First-principles data

crystal; space group; case; theory; remark; result; observed
Y2AgGa9; P4/mmm; neutral vacancy on the Y sublattice, 24-atom cell, chemical potentials of the pure elements; rMS-RPBEl; doubtful: it includes the strain energy of another functional's geometry; ΔE_f 2.79 eV; -
GaAl7P8; P-42m; Si incorporated on the Al sublattice (site 2 of 4), 1/14 substitution; DFT-HSE06; -; "calculated largest gap near E_F 1.993 eV; calculated electronic gap between occupied and empty levels 0.000 eV"; -
Pt2Ni2Cu2Al9; P-3m1; Ga substituting for Al (next to 6 Ni), 1 in 27; DFT-HSE06; -; N(E) within ~0.4 eV of E_F 0.172 states/eV per atom; -
As2Se3; C2/m; -; r2SCAN+D3(BJ); -; average volume per atom 24.3 Å³/atom; volume 23.13 Å³/atom (diffraction)
Li2TlAlSe4; I-4; neutral Li vacancy (site 2 of 2), 32-atom cell; DFT-r2SCAN; -; "M_tot per cell 1 Bohr magnetons; largest on-site spin moment 0.142 Bohr magnetons"; -
Sr2IrPt3Al4; C222; Ag incorporated on the Pt sublattice (4-fold site), 1/9 substitution; BEEF-vdW; doubtful: it includes the strain energy of another functional's geometry; substitution energy E_sub 2.02 eV; -
BaCuSn; C2/m; (010) face, film 8.7 angstroms in thickness; DFT-HSE06; -; N(E) within ~0.2 eV of E_F 0.312 states/eV per atom; -
Ba2MgAs2; Ibam; Te incorporated on the As sublattice, 1/12 substitution; DFT-r2SCAN; -; "a-axis lattice constant 7.186 angstrom; b lattice parameter 13.54 angstrom; cell length c 6.682 angstrom; mean distance between the dopant and its 2 nearest neighbours 2.929 angstrom; relative variation of the volume per atom 1.063 %"; -
SrNiSiN; P4/nmm; O incorporated on the N sublattice, 1/8 substitution; DFT-r2SCAN; -; substitution energy E_sub -3.32 eV; -
MnGa12; Im-3; -; HSE12s; -; calculated band-gap energy 0.00 eV; -
CsCuCdSe2; Cmme; S substituting for Se, 1 in 12; DFT-HSE06; -; "calculated largest gap near E_F 2.725 eV; calculated electronic gap between occupied and empty levels 2.725 eV"; -
Ti9InGa2N3; P-3m1; -; SevenNet-0 (machine-learned potential); -; average volume per atom 14.2 Å³/atom; -
Fe2Co3Pd3; P3m1; (11-20) face, film 4.0 angstroms in thickness; DFT-PBEsol; -; "average nearest-neighbor distance 2.397 angstrom; film thickness (nucleus to nucleus) 2.782 angstrom; closest atom–atom distance 2.214 angstrom"; -
Y2GaSnGe; P21/m; -; DFT-r2SCAN; -; N(E) within ~0.4 eV of E_F 0.468 states/eV per atom; -
Au9Ag2Sn; P4/mmm; neutral interstitial C, 24-atom host supercell; DFT-r2SCAN; -; largest displacement of a host atom 0.451 angstrom; -
Sn2GeSi3C2; Pm; -; DFT-r2SCAN; -; "density 4.701 g/cc; average nearest-neighbor distance 2.038 angstrom; a-axis lattice constant 6.243 angstrom; b lattice parameter 3.646 angstrom; cell length c 6.492 angstrom; lattice angle β of the conventional cell 90.92 °"; -
CoAg; P-3m1; -; DFT-r2SCAN; -; "a-axis lattice constant 2.701 angstrom; cell length c 18.10 angstrom"; -
Ta2W3C5; Cm; Mo incorporated on the W sublattice (site 2 of 2), 1/9 substitution; DFT-r2SCAN; -; N(E) within ~0.4 eV of E_F 0.482 states/eV per atom; -
K3NaH4S4; P1; -; DFT-PBEsol; -; Na–neighbour distance averaged over the 8 closest atoms 3.028 angstrom; -
MoCu; P4/mmm; (110) face, film 9.1 angstroms in thickness; r2SCAN+rVV10; doubtful: it includes the strain energy of another functional's geometry; surface formation energy 2.88 J/m^2; -
LaIr2GaGe; P4/nmm; -; DFT-PBEsol; -; "N(E) within ~0.2 eV of E_F 0.616 states/eV per atom; polycrystalline shear modulus in the Voigt-Reuss-Hill approximation 44.90 GPa; Hill-averaged Young's modulus 123.1 GPa; single-crystal elastic constant C11 201.8 GPa; single-crystal elastic constant C12 145.8 GPa; single-crystal elastic constant C13 127.9 GPa"; -
CaZn; Cmcm; neutral C interstitial, 24-atom cell, Zn-rich; PET-OMat-S (machine-learned potential); -; ΔE_f 1.31 eV; -
Sr3SeTe2; P-3m1; neutral Sr vacancy (next to 3 Se and 3 Te), 24-atom cell, from the pure elements; MACE-MPA-0 (machine-learned potential); -; ΔE_f 4.33 eV; -
Zr6CI12; R-3; Te incorporated on the I sublattice (3-fold site), 1/24 substitution; DFT (LDA); -; "calculated largest gap near E_F 0.812 eV; calculated electronic gap between occupied and empty levels 0.000 eV"; -
tetragonal strontium hafnate; I4/mcm; -; DD-r2SCANH; -; calculated band-gap energy 6.56 eV; SrHfO3 (cubic perovskite, Pm-3m): band gap 6.1 eV
Ta2AlC; R3m; (11-20) surface, 9.2 Å film; MS-B86bl; doubtful: it includes the strain energy of another functional's geometry; surface formation energy 2.89 J/m^2; -
Cu3AgHg2Sn2S4Se4; P1; -; DFT-r2SCAN; -; ΔH_f -0.32 eV per atom; -
Be2SnSiSbAs3; P1; -; DFT (LDA); doubtful: it includes the strain energy of another functional's geometry; mixing enthalpy with respect to I-4 Be2SnSiAs4 and I-4 Be2SnSiSb4 17.32 meV atom⁻¹; -
BaCaSn; Pnma; -; DFT-HSE06; -; "a-axis lattice constant 8.891 angstrom; b lattice parameter 5.316 angstrom; cell length c 9.738 angstrom; density 4.274 g/cc; average nearest-neighbor distance 3.380 angstrom; Ba–neighbour distance averaged over the 16 closest atoms 4.115 angstrom"; -
Bi6O8S; R-3; -; DFT-r2SCAN; -; ΔH_f -1.18 eV per atom; -
Al2GeSe; Pmmm; -; DFT-r2SCAN; -; bulk modulus B 74 GPa; -
CdHg2S3; Cc; (010) face, film 6.2 angstroms in thickness; DFT-PBEsol; -; E_vac − E_CBM 4.50 eV; -